zirconium disulfide, atomically thin sheet, bilayer, parallel stacking, S above subsurface S by PBE+D3(BJ) → lattice parameter a 3.640 Å, avg. NN distance r_NN 2.559 Å, height difference Δz between the highest and lowest atoms 8.670 Å, centre-to-centre interlayer spacing 5.747 Å
indium monosulfide, atomically thin sheet by vdW-DF-cx → electron affinity χ 4.34 eV
BiSbSe2Te, atomically thin sheet, 2L, parallel, top-layer Se over bottom-layer Te by r²SCAN+D3(BJ) → calculated E_gap 0.93 eV
In2PBr (Pmn2_1) by SevenNet-0 (machine-learned potential) (remark: doubtful: it relaxed to a cell whose proportions differ from the given one's by over 8%) → volume 29.2 Å3/atom
TaSiC2 (P6_3mc) by DFT (PBEsol) → lattice parameter a 3.205 Å, c 10.98 Å, ρ 7.926 g/cm³, avg. NN distance r_NN 1.958 Å, average distance between Ta and its 4 nearest neighbours 2.073 Å
ScInAlN3 (Imm2) by PET-MAD-S 1.6+D3(BJ) (machine-learned potential) → volume 10.6 Å3/atom
wolframite-type scandium niobate by HSE03 → calculated E_gap 4.97 eV [measured: optical gap = 4.8 eV (from a fit with excitons, not a Tauc plot, at room temperature, by diffuse reflectance, on a powder)]
Ni6MoCr (Pmm2), periodic 1/1 multilayer by DFT (PBE) → average DOS within approximately ±0.4 eV of the Fermi level 1.074 states/eV per atom, near-E_F spin polarization 21.60 %, largest atomic spin magnetic moment 1.776 μ_B
ReO3-type molybdenum trioxide (Pm-3m) by revPBE → volume 14.1 Å3/atom [measured: MoO3 (Pnma): volume = 12.69 Å³/atom (diffraction)]
Li2NaKTe2 (Pmma), periodic 1/1 multilayer by DFT (PBEsol) → ρ 3.401 g/cm³, avg. NN distance r_NN 2.983 Å, lattice parameter a 6.556 Å, unit-cell edge length b 6.588 Å, c 7.489 Å, average distance between K and its 9 nearest neighbours 3.446 Å
InAlNAs (Pmm2) by BLYP → volume 20.2 Å3/atom
HgZnS2 (P3m1) by PBE+D3(BJ) → effective mass of electrons 0.07 mₑ
LiScSeS (P3m1), 4 + 4 superlattice by DFT (PBEsol) (remark: doubtful: differences from other cells or methods may come from unequal k-meshes, smearings or other settings) → effective mass of electrons 1.22 mₑ
cadmium fluoride, atomically thin sheet, 2L, parallel, top-layer F over bottom-layer Cd by PBE+D3(BJ) → electron affinity χ 5.18 eV
tetragonal perovskite potassium niobate by SCAN (remark: doubtful) → m_h* (harmonic average over directions) 1.528 mₑ
Pt2LaGeSi (P4/nmm) by DFT (PBE) → lattice parameter a 4.361 Å, c 10.06 Å, ρ 10.93 g/cm³, avg. NN distance r_NN 2.659 Å, average distance between Ge and its 5 nearest neighbours 2.566 Å
Al2SbAs (P-4m2), periodic 1/1 multilayer by PET-OMAD-S+D3(BJ) (machine-learned potential) → bulk modulus B_0 62 GPa
TaGeSi (Fdd2) by DFT (PBE) → average DOS within approximately ±0.4 eV of the Fermi level 0.350 states/eV per atom
face-centered cubic platinum by WC → volume 15.2 Å3/atom [measured: volume = 15.08 Å³/atom (diffraction)]
NiMnCd2O4 (P3m1), periodic 2/2 multilayer by DFT-LDA (remark: not the ground state) → volume 13.2 Å3/atom
ZnCdSSe (P3m1) by PET-OMAD-S (machine-learned potential) → enthalpy of formation -0.66 eV atom⁻¹
cubic lanthanum aluminate (Pm-3m) by DFT (PBEsol) → lattice parameter a 3.774 Å, ρ 6.606 g/cm³, avg. NN distance r_NN 2.043 Å, average distance between Al and its 6 nearest neighbours 1.887 Å [measured: a = 3.791 Å (cubic perovskite); LaAlO3 (pseudocubic perovskite, R-3c): density = 6.51 g/cm³ (single crystal, 298 K)]
ZrHfSe2Te2 (C2/m), periodic 2/2 multilayer by DFT-LDA → average DOS within approximately ±0.4 eV of the Fermi level 0.250 states/eV per atom
PbSnSi4Ge6 (Pmm2), periodic 1/1 multilayer by PET-MAD-S 1.6 (machine-learned potential) → enthalpy of formation 0.08 eV atom⁻¹
InBiSeTe2, atomically thin sheet, double layer, interlayer rotation 180°, Te at the Se top site by PBE+D3(BJ) (remark: doubtful) → electron affinity χ 5.08 eV
molybdenum disulfide, atomically thin sheet, bilayer, one layer rotated by 180°, S at the hollow site by SevenNet-0+D3(BJ) (machine-learned potential) → binding energy per unit area between the two layers 0.531 J m-2
GeSiO4 (P2_1) by DFT (PBEsol) → calculated E_gap 4.13 eV
NiCoPt2Fe2Mn2 (Pc), periodic 2/2 multilayer by DFT (PBEsol) → volume 12.6 Å3/atom
NbWSe2Te2 (P3m1) by PBE+D3(BJ) → volume 22.6 Å3/atom
Zn4Ni2PtPd (Pmmm), periodic 1/1 multilayer by r2SCAN meta-GGA → volume 12.8 Å3/atom
Pb4S2SeTe (Pm) by DFT (PBEsol) → enthalpy of formation -0.45 eV atom⁻¹
VTe2, sheet, two layers, turned 180°, Te over Te by rev-vdW-DF2 → magnetization M 0.32 μB/atom